Simulation summary

As measured, unstrained MnAlGe (P4/nmm) has a band gap of 0 eV (metallic, no gap). Within LDA, C38-type MnAlGe (-2.25% biaxial strain in the (001) plane) is found to have a calculated band gap of 0.00 eV. When unstrained InSe (ε and β) is measured, the band gap is 1.25 eV (298 K, direct, approximate). InSe (I4/mmm) (+0.5% biaxial strain in the (001) plane) was studied in OFR2, where its calculated band gap equals 0.00 eV. SnSi5C6 (R3) (-3% uniaxial strain along [0001], other dimensions held) was studied in LDA, where its calculated band gap equals 2.24 eV. La3ScPt4 (P4/mmm) was studied in HSE06, where its calculated band gap equals 0.00 eV. C12H14N4O6Zn (P-1) was studied in evGW0@r2SCAN, where its calculated band gap equals 5.80 eV. When unstrained MnO2 (β) is measured, the band gap is 0.26 eV (thermal gap from intrinsic conduction, intrinsic conductivity vs temperature). Within SCAN, MnO2 (Pnnm) (+1.5% biaxial strain in the (001) plane) is found to have a calculated band gap of 0.45 eV. In the lab, Co (A1, Fm-3m) shows a band gap of 0 eV (metallic, no gap). dhcp Co (P63/mmc) (spins ferromagnetic) was studied in rMS-RPBEl, where its calculated band gap equals 0.00 eV. CoPdB2 (P2_1/c) (+2% uniaxial strain along [010]) was studied in PBEsol, where its calculated band gap equals 0.00 eV. Within N12-SX, BaZrTiO5 (C2/c) (on the lattice of BaZrGeO5) is found to have a calculated band gap of 5.33 eV. Within PBEsol, Pb2HfNbO6 (I4mm) is found to have a calculated band gap of 0.00 eV. Within rev-vdW-DF2, BiF3 (Cmcm) is found to have a calculated band gap of 4.76 eV. Within HSE06, Cd2Zn2Se3Te (C2) (-0.5% biaxial strain in the (001) plane) is found to have a calculated band gap of 1.74 eV. Within HSE06, NbPt2SSe5 (P3m1) is found to have a calculated band gap of 0.00 eV. C7H8N4Te (P2_1) was studied in r2SCAN+D3(BJ), where its calculated band gap equals 1.70 eV. Within HSE06, Co4Ga3Ge (R3) is found to have a calculated band gap of 0.00 eV. RbMgCrCl6 (P312) (spins ferromagnetic) was studied in B3LYP, where its calculated band gap equals 4.40 eV. C10H4Br2N4S4 (P21/c) (at 3 GPa) was studied in rVV10, where its calculated band gap equals 1.16 eV. In the lab, N2 (Pa-3) shows an optical gap of 8.5 eV (film, 6 K, VUV absorption). Within TASK, N (P2_1) (at 4 GPa) is found to have a calculated band gap of 7.31 eV. LiCr2IO6 (R3) was studied in PBEsol+DMFT, where its calculated band gap equals 2.54 eV. C18H8Se4 (P2_1/c) was studied in HSE06+D3, where its calculated band gap equals 2.55 eV. Sr4ZnCdSi4O2S12 (P-4) (+3% uniaxial strain along [100]) was studied in r2SCAN+D3(BJ)-ATM, where its calculated band gap equals 3.64 eV. VMoS2Se2 (R3m) (-2.4% biaxial strain in the (0001) plane, other dimensions held) was studied in r2SCAN+D3(BJ), where its calculated band gap equals 0.00 eV. Within r2SCAN, Zr2MoSi2 (P4/mbm) is found to have a calculated band gap of 0.00 eV. Cr2InC (P6_3/mmc) was studied in r2SCAN, where its calculated band gap equals 0.00 eV.